{"formula": "ZnBeTe2", "sg": "P-4m2", "case": "face: (0 0 1)", "xc": "r2SCAN+rVV10", "contribution of {001} to the surface area of the equilibrium crystal shape (ECS) [%]": 0.0}
{"formula": "TaV2C2", "sg": "R-3m", "case": "dilute Zr solute", "xc": "r2SCAN", "ΔH_sol(Zr on Ta site) [eV]": -0.57, "Ta-site substitutional solution enthalpy of Zr at solute saturation [eV]": 0.40, "Zr_Ta defect relaxation volume ΔV_rel [Å³]": 2.8}
{"formula": "Ag2Al2SeS3", "sg": "C2", "xc": "r2SCAN+rVV10, without spin-orbit coupling, averaged at 300 K, over all directions", "average hole effective mass [mₑ]": 1.79}
{"formula": "ScCo3C", "sg": "Pm-3m", "xc": "r2SCAN+rVV10", "shear modulus of elasticity [GPa]": 95, "E [GPa]": 243}
{"formula": "rhombohedral LaAlO3", "sg": "R-3c", "case": "interstitial Li", "xc": "r2SCAN, against HSE06's band edges", "donor level below the CBM [eV]": 0.43, "deepest defect level measured from the nearest band edge [eV]": 0.43}
{"formula": "Sc3AlO6", "sg": "R-3", "case": "(21-34) surface plane", "xc": "r2SCAN", "electron affinity (semilocal DFT) [eV]": 1.31}
{"formula": "V3MoO6", "sg": "R3", "case": "element: O, u: Mo 1.35", "xc": "r2SCAN+U with 1.35 eV on Mo", "formation energy of a surface O vacancy [eV]": 5.18}
{"formula": "Er3Cu3Sb4", "sg": "I-43d", "xc": "HSE06", "remark": "4f levels left out", "calculated band gap [eV]": 0.66}
{"formula": "Sc4Mg3Cu", "sg": "P4/mmm", "xc": "LDA", "mass per unit volume [g/cm³]": 3.22, "signed distance to the hull of all other phases (positive above) [meV per atom]": 22, "DOS at E_F [per eV per atom]": 1.14}
{"formula": "Bi3InSn2Se8", "sg": "C2/m", "xc": "r2SCAN+rVV10", "shear modulus of elasticity [GPa]": 20, "E [GPa]": 51}
{"formula": "Ba3SeO6", "sg": "R-3", "case": "(01-12) surface plane", "xc": "r2SCAN+rVV10", "surface energy [J/m2]": 0.87}
{"formula": "BaY6Si3B6O24F2", "sg": "P3m1", "xc": "HSE06", "calculated smallest direct band-gap energy E_g,dir [eV]": 7.12, "bandgap calculated with spin–orbit coupling (SOC) [eV]": 7.10, "mass per unit volume [g/cm³]": 4.49, "signed distance to the hull of all other phases (positive above) [meV per atom]": 8}
{"formula": "TlAgTe2", "sg": "P4/nmm", "xc": "r2SCAN+rVV10", "mean atomic volume [Å^3/atom]": 29.4, "experiment": "TlAgTe2 (I-4m2): volume 29.23 Å³/atom (diffraction)"}
{"formula": "Ir7WN16", "sg": "P1", "case": "(010) surface plane", "xc": "r2SCAN", "surface energy [J/m2]": 1.63}
{"formula": "KP", "sg": "P212121", "xc": "r2SCAN", "Fröhlich electron–LO-phonon coupling constant α for the conduction band": 1.96, "binding energy of the large electron polaron [meV]": 37.6, "electron large-polaron effective mass [mₑ]": 0.957, "Fröhlich α_h": 2.77, "Fröhlich polaron binding energy for holes [meV]": 54.2, "phonon-renormalized hole mass (Fröhlich polaron) [mₑ]": 2.343}
{"formula": "LiMn2O3", "sg": "P1", "case": "neutral oxygen vacancy, μ_O at the O-rich limit", "xc": "r2SCAN+U", "energy of formation [eV]": 3.72}
{"formula": "CaZn2P2", "sg": "P-3m1", "xc": "r2SCAN+rVV10", "mass per unit volume [g/cm³]": 4.12, "signed distance to the hull of all other phases (positive above) [meV per atom]": -105, "cohesive energy (E_coh) [eV per atom]": 3.38}
{"formula": "LuPd2Ge", "sg": "Pnma", "xc": "r2SCAN", "mean atomic volume [Å^3/atom]": 17.6}
{"formula": "BaPtGa", "sg": "P213", "xc": "r2SCAN", "shear modulus of elasticity [GPa]": 12, "E [GPa]": 35}
{"formula": "Y5Mo2O12", "sg": "C2", "case": "(001) surface plane", "xc": "r2SCAN+U+rVV10", "remark": "may be polar", "surface energy [J/m2]": 1.66}
{"formula": "Ca2MnSi2O7", "sg": "P-421m", "xc": "HSE06", "mean atomic volume [Å^3/atom]": 13.3}
{"formula": "ZnBeO2", "sg": "Pna21", "case": "(100) surface", "xc": "the study of adsorption in HSE06 (starting from r2SCAN's structures)", "E_ads of H2O (HSE06) [eV]": -1.12}
{"formula": "PdAg7", "sg": "Fm-3m", "case": "(211) surface plane", "xc": "r2SCAN+rVV10", "surface energy [J/m2]": 1.43}
{"formula": "Sr3Sn5", "sg": "Cmcm", "case": "carbon interstitial", "xc": "r2SCAN", "C–host binding energy for a single guest atom [eV]": -2.57, "effective volume of one added carbon atom [Å³]": -1.2, "Δμ_tot of the cell upon incorporation of a single C atom [μ_B]": 0.00}
{"formula": "Ba24NiHf5O36", "sg": "P-3", "xc": "r2SCAN", "mass per unit volume [g/cm³]": 6.72, "signed distance to the hull of all other phases (positive above) [meV per atom]": 58, "cohesive energy (E_coh) [eV per atom]": 5.83}
{"formula": "Rb2BaTa2O7", "sg": "I4/mmm", "xc": "HSE06", "calculated smallest direct band-gap energy E_g,dir [eV]": 3.94, "bandgap calculated with spin–orbit coupling (SOC) [eV]": 3.58}
{"formula": "CaTiGeO5", "sg": "C2/c", "xc": "r2SCAN", "mass per unit volume [g/cm³]": 4.13, "signed distance to the hull of all other phases (positive above) [meV per atom]": -16, "cohesive energy (E_coh) [eV per atom]": 5.97}
{"formula": "β-MgMoO4", "xc": "HSE06", "calculated smallest direct band-gap energy E_g,dir [eV]": 5.22, "bandgap calculated with spin–orbit coupling (SOC) [eV]": 5.18, "experiment": "optical gap 4.97 eV (the energy at which the edge's Urbach tails converge, from 100 to 500 K, by optical absorption, on a single crystal), band gap 4.97 eV (single crystal, optical absorption edge)"}
{"formula": "Zr2GeTe", "sg": "R3m", "xc": "r2SCAN", "total magnetic moment per atom [μ_B/atom]": 0.00}
{"formula": "TbAlGe2O7", "sg": "P21/c", "xc": "r2SCAN+rVV10", "ΔH_f [eV per atom]": -2.73}
{"formula": "CdInPSe", "sg": "R3m", "xc": "HSE06", "calculated smallest direct band-gap energy E_g,dir [eV]": 1.31, "bandgap calculated with spin–orbit coupling (SOC) [eV]": 1.23}
{"formula": "SrCa4O5", "sg": "C2/m", "case": "(31-2) surface plane", "xc": "the study of adsorption in HSE06+D4 (starting from r2SCAN's structures)", "HSE06-D4 E_ad of F [eV]": 0.91}